Simulation summary

hexagonal close-packed V was studied in PBE, where its cell volume per atom equals 13.9 Å3/atom. In the lab, V (Im-3m) shows a volume of 13.82 Å³/atom (diffraction).
HfTiSi2 (Pmc21) (-2% uniaxial strain along [010]) was studied in revTPSS, where its density of states within about 0.2 eV of the Fermi energy equals 0.252 states/eV per atom.
Within PBE, rhombohedral BiCs₄I₁₂Nb (R3̄m) is found to have a cell volume per atom of 50.0 Å3/atom.
B1 CdO was studied in MACE-MPA-0 (machine-learned potential), where its bulk modulus K equals 123 GPa. In the lab, it shows a bulk modulus of 148 GPa (monteponite, isothermal).
A sheet of WMoSe4 was studied in PBE (remark: without LO-TO splitting), where its maximum zone-center phonon frequency (no LO-TO splitting) equals 333 cm⁻¹.
Within PBE, cubic perovskite SrTaO3 (Pm-3m) is found to have a GH of 85.56 GPa, a polycrystalline Young's modulus (Hill) of 222.2 GPa, a single-crystal elastic constant C11 of 370.0 GPa, a single-crystal elastic constant C12 of 90.13 GPa, a single-crystal elastic constant C44 of 60.87 GPa and a VRH Poisson's ratio of 0.298.
monoclinic MgN₄Si₂Zn (P2₁) (-0.8% uniaxial strain along [100]) was studied in PBEsol, where its conduction-band effective mass equals 0.36 m0.
cubic perovskite AgMgF3 (Pm-3m) was studied in PBE, where its cell volume per atom equals 12.7 Å3/atom.